Crystal  Symmetry  Case  measured  Functional  Remark  Cell volume per atom [Å³ per atom]
CsCrS2  Immm, #71  spins ferromagnetic  -  DFT-PBEsol  -  27.2
HfAlS2  R-3m, #166  -  -  MACE-MPA-0 (machine-learned potential)  -  20.4
IrNi5  C2/m, #12  -  -  DFT-PBEsol  -  11.1
C26H18Se2  P-1  at 2 GPa  C26H18Se2 (P-1) at ambient pressure: volume 11.06 Å³/atom (292 K, diffraction)  rVV10  doubtful: the cell isn't fully relaxed  9.4
In2MnZnF6  Fm-3m, #225  -  -  DFT-r2SCAN  -  14.5
AuNi2Sn2  Pmma, #51  -  -  PET-OMat-S (machine-learned potential)  -  17.1
BaTi2HfO6  P4/mmm, #123  -  -  SevenNet-0 (machine-learned potential)  -  12.2
NiFe2Se4  C2/m, #12  -2.25% biaxial strain in the (001) plane  -  DFT-PBEsol  -  15.1
Hf2NbSb  P4/mmm  -  -  rSCAN  -  20.6
Sr2SI2  P-3m1, #164  -  -  PBEsol+D3(BJ)  -  34.2
Ru5Rh  C2/m  +1.2% biaxial strain in the (001) plane  -  DFT-PBEsol  -  13.5
ScCsSe2  R-3m, #166  -  -  DFT-PBEsol  -  28.1
PdPbI6  R-3m  +1.5% biaxial strain in the (0001) plane  -  DFT-PBEsol  -  40.8
SnPb2STe2  P-3m1, #164  -  -  DFT-r2SCAN  -  31.1
Mo3Si4C7  R3m, #160  at 7.5 GPa  -  SevenNet-l3i5 (machine-learned potential)  -  11.2
C26H12Br4GaS14  P21/m  +1.6% biaxial strain in the (001) plane  unstrained C26H12Br4GaS14 (P21/m): volume 16.26 Å³/atom (298 K, diffraction)  r²SCAN+D3(BJ)  -  16.2
Ba2InTe4  P21/m, #11  +1% biaxial strain in the (001) plane  -  PET-OMAD-S (machine-learned potential)  -  37.0
SbNO2H6  Cmmm, #65  -  -  r²SCAN+D3(BJ)  doubtful  10.2
Ca2BO3F  R-3c, #167  -  -  PET-OMat-S (machine-learned potential)  -  22.5
rhombohedral graphite (carbon)  -  +0.75% uniaxial strain along [11-20]  unstrained C (R-3m): volume 8.74 Å³/atom (diffraction)  GFN1-xTB (tight binding)  -  8.6
PbHgSe2  Pmc21  -  -  DFT-HSE06  -  33.9
BiCrI6  C2, #5  -  -  r²SCAN+rVV10  -  39.1
BiAs2InSe2Te4  Pm, #6  -3% biaxial strain in the (001) plane  -  r²SCAN+rVV10  -  28.5
ScTiHf2Pd12  I4/mmm, #139  -1% uniaxial strain along [100]  -  SevenNet-0 (machine-learned potential)  -  15.9
Cr2Co3  I4/mmm, #139  at 10 GPa  -  MEAM (force field)  -  10.7
CsNaZn2P2  P4mm, #99  -  -  vdW-DF2  -  26.3
MgCd  R-3m, #166  -  MgCd (Pmma): volume 21.31 Å³/atom (diffraction)  MACE-MPA-0 (machine-learned potential)  -  22.6
Sr2TeSe2  I4/mmm, #139  at 3 GPa  -  LAK  -  29.9
MgSnAs2O8  C2/m, #12  -  -  r²SCAN-L  -  12.3
Ti2ZrSe5Te  P3m1  -1.5% biaxial strain in the (0001) plane  -  optPBE-vdW  -  24.6
Ru2IrO6  P-3m1  +1.6% biaxial strain in the (0001) plane  -  DFT-r2SCAN  -  9.6
As3Al5N7P  P3m1  -  -  PET-OMAD-S (machine-learned potential)  -  14.2